Computed values

anatase-type SnO₂ in I4₁/amd by GGA-PBEsol => average volume per atom 13.8 A^3/atom [experiment: SnO2 (P42/mnm): volume = 11.92 Å³/atom (diffraction)]
monoclinic SiWO₅ in Pm by GGA-PBEsol (remark: doubtful) => effective mass of electrons 4.91 m₀
Mn6ZnGaN2 in Fm-3m by r²SCAN => mean density of states in a window of roughly ±0.2 eV centred on EF 0.694 states/eV per atom, spin polarization near EF -23.12 %, highest spin moment of any atom 2.865 μ_B
orthorhombic WCr₂Si₆ in C222, -1% biaxial strain in the (001) plane by GGA-PBEsol => lattice parameter a 4.428 Å, unit-cell edge length b 7.622 Å, length of lattice vector c 6.442 Å, theoretical density 6.970 g cm⁻³, mean nearest-neighbour (NN) spacing 2.465 Å, shortest W–neighbor distance in the first coordination shell 2.540 Å